DFT results

Compound & Symmetry & System & observed & Theory & Volume per atom [Å^3/atom] \\
\hline
bismuth orthovanadate (BiVO$_4$) & P4/nbm & (001) biaxial strain, ε = -1% & unstrained BiVO4 (Pbcn): volume 13.51 Å³/atom (diffraction) & MACE-MPA-0 (machine-learned potential) & 12.9 \\